{"formula": "tetragonal ordered BaZr0.5Ti0.5O3", "sg": "No. 123", "case": "P4/mmm symmetry prior to optimization", "xc": "GGA-PBEsol", "theoretical smallest direct gap [eV]": 2.266}
{"formula": "CsMgF3", "sg": "Pm-3m", "case": "-3% uniaxial strain along [111]", "xc": "PBE+D3(BJ)", "electron effective mass [m_e]": 0.44}
{"formula": "tetragonal Fe6AlPN2", "sg": "No. 121", "xc": "PET-OMat-S (machine-learned potential)", "bulk modulus [GPa]": 163}
{"formula": "trigonal ordered Sn0.75Si0.25Se2", "sg": "No. 164", "case": "(0001)-plane biaxial strain: -1.5%", "xc": "PET-MAD-S 1.6+D3(BJ) (machine-learned potential)", "energy relative to the unstrained cell [meV/atom]": 5.023, "mean in-plane stress, positive in tension [GPa]": -2.164}
{"formula": "HfSSe", "case": "isolated sheet", "xc": "GGA-PBE", "mean distance to the nearest neighbour [Å]": 2.601, "height between the outermost atoms [Å]": 3.021, "lattice constant a [Å]": 3.711, "mean distance from the Hf site to its 6 nearest neighbours [Å]": 2.623}
{"formula": "tetragonal ordered Hf0.75Zr0.25O2", "sg": "No. 111", "case": "(001)-plane biaxial strain: -0.5%", "xc": "GGA-PBE", "remark": "doubtful", "hole mass (harmonic mean over directions) [m_e]": 1.266}
{"formula": "wurtzite gallium arsenide", "xc": "r2SCAN meta-GGA", "volume [Å³/atom]": 22.8, "experimental value": "GaAs (F-43m): volume = 22.59 Å³/atom (diffraction)"}
{"formula": "tetragonal CsLaBi", "sg": "No. 139", "xc": "MACE-MPA-0 (machine-learned potential)", "formation energy [eV/atom]": -0.56}
{"formula": "MoTe2", "case": "sheet, +0.5% biaxial strain in its plane", "xc": "HSE06 hybrid DFT", "electron affinity [eV]": 3.75}
{"formula": "rhombohedral ordered In0.75Ga0.25P", "sg": "No. 160", "xc": "GGA-PBE", "volume [Å³/atom]": 25.1}
{"formula": "rhombohedral PbZnSeTe", "sg": "No. 160", "xc": "r2SCAN+rVV10+SOC", "volume [Å³/atom]": 31.7}
{"formula": "monoclinic NbTi3O8", "sg": "No. 10", "xc": "rev-vdW-DF2", "remark": "doubtful", "density of states within about 0.4 eV of the Fermi level [states/eV per atom]": 0.331}
{"formula": "Sc2O2Te", "sg": "I4/mmm", "case": "+2% uniaxial strain along [001]", "xc": "GGA-PBEsol", "energy relative to the unstrained cell [meV/atom]": 2.489, "uniaxial stress, positive in tension [GPa]": 2.702}
{"formula": "rock-salt niobium carbide", "xc": "GGA-PBE", "density of states within about 0.2 eV of the Fermi level [states/eV per atom]": 0.372, "mean Fermi velocity [10⁵ m/s]": 7.988, "shear modulus (Hill average) [GPa]": 203.1, "Young's modulus (Hill average) [GPa]": 497.7, "elastic constant C11 [GPa]": 662.2, "elastic constant C12 [GPa]": 121.7, "experimental value": "shear modulus = 188 GPa (B1, 300 K), Young's modulus = 580 GPa, C11 = 620 GPa (rock salt, single crystal), C12 = 200 GPa (rock salt, single crystal)"}
{"formula": "hexagonal tantalum nitride", "sg": "No. 186", "xc": "rSCAN", "remark": "doubtful: it includes the strain energy of another functional's geometry", "energy relative to the P-62m structure [meV/atom]": 447.7}
{"formula": "AgO4I", "sg": "I-42m", "xc": "vdW-DF-C09", "formation energy [eV/atom]": 0.03}
{"formula": "hexagonal ScNi2Se3F", "sg": "No. 187", "xc": "PET-OMat-S (machine-learned potential)", "remark": "without LO-TO splitting", "highest zone-center phonon [cm-1]": 349}
{"formula": "hexagonal TiCo6Ge6", "sg": "No. 191", "case": "(11-20)-plane biaxial strain: -3.6%", "xc": "r2SCAN meta-GGA", "theoretical band gap [eV]": 0.00}
{"formula": "Cu3Au-type Ni3Mn", "xc": "GGA-PBE", "density of states within about 0.2 eV of the Fermi level [states/eV per atom]": 1.008, "mean Fermi velocity [10⁵ m/s]": 2.389, "spin polarisation near the Fermi level [%]": 0.69, "largest spin moment on one atom [μB]": 3.241, "Drude plasma energy (mean over directions) [eV]": 5.147, "resistivity times mean free path, ρλ (mean over directions) [10⁻¹⁶ Ω m²]": 7.960, "experimental value": "ordered moment = 3.2 μB (for Mn, ordered alloy)"}
{"formula": "monoclinic ScInSi2O7", "sg": "No. 5", "xc": "PBE0", "theoretical smallest direct gap [eV]": 6.267}
{"formula": "NbSeI2", "case": "isolated sheet, in-plane εxx = εyy = +1.2%", "xc": "GGA-PBEsol", "electron affinity [eV]": 4.51}
{"formula": "tetragonal ordered BTa0.5Nb0.5O4", "sg": "No. 119", "xc": "DFT-LDA", "volume [Å³/atom]": 8.7}
{"formula": "rhombohedral GaAlO3", "sg": "No. 160", "xc": "PBE+D3", "hole mass (harmonic mean over directions) [m_e]": 0.785}
{"formula": "WSSe", "case": "isolated sheet", "xc": "AM05", "lowest optical phonon at the zone centre (negative if imaginary) [cm⁻¹]": 197.0}